DFT-PBE gives AuIn2 [R3m] (uniaxial strain ε = +0.75% along [0001]) an a of 3.695 angstrom, a c lattice constant of 19.14 angstrom, a mass per unit volume of 9.388 g/cm³, a mean NN distance of 2.884 angstrom, a shortest center-to-vertex distance in the In coordination polyhedron of 2.883 angstrom and a longest In–X distance (X = first-shell neighbor) of 2.885 angstrom. As measured, unstrained AuIn2 (Fm-3m) has a density of 10.3 g/cm³. GW (G0W0@PBE) predicts that WMoSe4 [P-6m2] (-0.75% uniaxial strain along [0001]) has a calculated lowest direct band-gap energy E_dir of 1.775 eV. Measurements on unstrained WMoSe4 (alloy, P63/mmc) find a smallest direct gap of 1.56 eV (optical absorption at room temperature). DFT-PBEsol predicts that In2N7Sc5 [Immm] (uniaxial strain ε = -0.8% along [100]) has a longest Sc–X distance (X = first-shell neighbor) of 2.273 angstrom and a mean strain normal to the load axis of 0.171 %. DFT-PBEsol predicts that HfO2 [Pca2_1] (under biaxial strain of +2.4% in the (010) plane) (remark: doubtful) has a me* of 1.33 m0. AM05 predicts that CsCl-type AuLi has an elastic stiffness coefficient c44 of 51.69 GPa and a Poisson's ratio (Hill) of 0.364. DFT-PBE gives V2CuAl [P3m1] a N(E) within ~0.2 eV of EF of 1.044 states/eV per atom, an average electron speed at the Fermi level of 2.298 10⁵ m/s, a Drude ħω_p (rms average over x, y and z) of 3.678 eV, an intraband plasma frequency ωp (E ∥ ab) of 3.754 eV, an unscreened plasma frequency along c of 3.520 eV and a ⟨ρλ⟩ (orientational average) of 10.20 10⁻¹⁶ Ω m². CHGNet 0.3.0 (machine-learned potential) gives K2Hg3Ge2S8 [C2] (-3% uniaxial strain along [100]) an average volume per atom of 27.9 Å3/atom. In experiments on unstrained K2Hg3Ge2S8 (C2), the volume is 25.76 Å³/atom (293 K, diffraction). DFT-PBEsol predicts that Co4HfSi4Zr [C2/m] (under biaxial strain of -0.8% in the (001) plane) has an a of 10.19 angstrom, a b-axis lattice constant of 3.675 angstrom, a c lattice constant of 7.443 angstrom, a mass per unit volume of 7.883 g/cm³, a mean NN distance of 2.340 angstrom and a shortest center-to-vertex distance in the Hf coordination polyhedron of 2.851 angstrom.